## PdSe<sub>2</sub>Br<sub>6</sub> (P-1, No. 2)
r2SCAN+D3(BJ) results
formation energy: -0.43 eV/atom

## C<sub>13</sub>H<sub>10</sub>N<sub>4</sub>O<sub>5</sub> (C2, No. 5), +1.5% (010) biaxial strain
r2SCAN+D3(BJ)-ATM results
calculated smallest direct gap: 2.163 eV

## MnAu5Sb (P4/mmm)
LDA results
bulk modulus: 135 GPa

## Zr<sub>3</sub>TiC<sub>2</sub>Sn<sub>2</sub> (P3m1, No. 156)
WC results
volume: 17.0 Å³/atom

## V2Mn3CoPb2 (R3m)
HSE06 results
remark: doubtful
calculated smallest direct gap: 1.097 eV

## MnAg<sub>5</sub> (Amm2, No. 38)
PET-OMat-S (machine-learned potential) results
remark: not the ground state
bulk modulus: 85 GPa

## In<sub>4</sub>CuO<sub>7</sub> (C2/m, No. 12), 16 GPa
PBEsol results
density of states within about 0.4 eV of the Fermi level: 0.064 states/eV per atom

## Ag<sub>2</sub>CuAl<sub>5</sub> (Cmmm, No. 65), -1.5% (010) biaxial strain
r2SCAN results
density of states within about 0.2 eV of the Fermi level: 0.325 states/eV per atom
energy relative to the unstrained cell: 5.225 meV/atom
mean in-plane stress, positive in tension: -3.546 GPa

## PtTl<sub>2</sub>F<sub>6</sub> (P-3m1, No. 164)
HSE06 results
calculated smallest direct gap: 3.964 eV

## scandia (C2/m, No. 12), applied [001]–[010] shear of +3.6%
vdW-DF-cx results
calculated smallest direct gap: 3.917 eV
measured: unstrained Sc2O3 (cubic, Ia-3): band gap = 6.0 eV

## La2Ir3GaSi4 (P-4m2), at 6 GPa
r2SCAN results
density of states within about 0.2 eV of the Fermi level: 0.578 states/eV per atom

## Mn<sub>4</sub>NiC<sub>2</sub>As (P-6m2, No. 187)
r2SCAN+rVV10 results
magnetic moment: 1.36 μB/atom

## PdAuAg2Bi6 (P2)
SCAN results
calculated band gap: 0.00 eV

## In<sub>3</sub>S<sub>4</sub> (Cmmm, No. 65), uniaxially strained by -3% along [010]
PBEsol results
volume: 22.0 Å³/atom
measured: unstrained In3S4 (Fd-3m): volume = 22.02 Å³/atom (diffraction)

## MoCr<sub>4</sub>Mg (F-43m, No. 216)
HSE06 results
density of states within about 0.2 eV of the Fermi level: 0.299 states/eV per atom
shear modulus (Hill average): 93.25 GPa
Young's modulus (Hill average): 246.2 GPa
elastic constant C11: 320.3 GPa
elastic constant C12: 181.5 GPa
elastic constant C44: 113.7 GPa

## C4H5F3O3 (P-1)
HSE06+D3 results
remark: doubtful: two programs disagree under rVV10
volume: 9.7 Å³/atom
measured: volume = 9.98 Å³/atom (100 K, diffraction)